DFT results

- lithium copper sulfide Li2Cu5S5 (P63/mmc): DFT-r2SCAN ΔR between polarizations at 633 nm 30 points, mean interband contribution to Im ε between 800 and 2500 nm 9.2, spectrally averaged (700–1350 nm) volume-normalised absorption of a small nanosphere in water 29.8 μm² per μm³, spectrally averaged (400–700 nm) volume-normalised absorption of a small nanosphere in water 14.3 μm² per μm³
- technetium silicide Tc5Si3 (P63/mcm): DFT-r2SCAN enthalpy of formation -0.41 eV atom⁻¹
- manganese nickel arsenide MnNiAs (P4/nmm): DFT-r2SCAN largest local moment 3.79 Bohr magnetons, magnetic polarization J 0.00 T, magnitude of the spin polarisation of the Fermi-level density of states 0.00 %, magnetic energy difference ΔE = E_other − EFM (lowest-energy other order) -51 meV per magnetic atom
- (B3P4H16)(BF4) (P21/m), (210) surface: r²SCAN+rVV10 specific surface energy 0.17 J m-2
- barium antimonide Ba3Sb2 (Fddd): DFT-HSE06 net magnetization 0.00 Bohr magnetons per atom
- lutetium copper oxide LuCuO3 (Pbcm): r²SCAN+U+rVV10 calculated energy gap 0.99 eV
- calciborite (CaB2O4) (Pccn): DFT-r2SCAN average volume per atom 10.3 Å³ per atom; vs expt.: volume 10.35 Å³/atom (diffraction)
- NaSb (P21/c): r²SCAN+rVV10 crystallographic density Dx 4.14 g/cm3, cohesive energy 2.40 eV atom⁻¹; vs expt.: density 4.03 g/cm³ (monoclinic, calculated from crystal structure)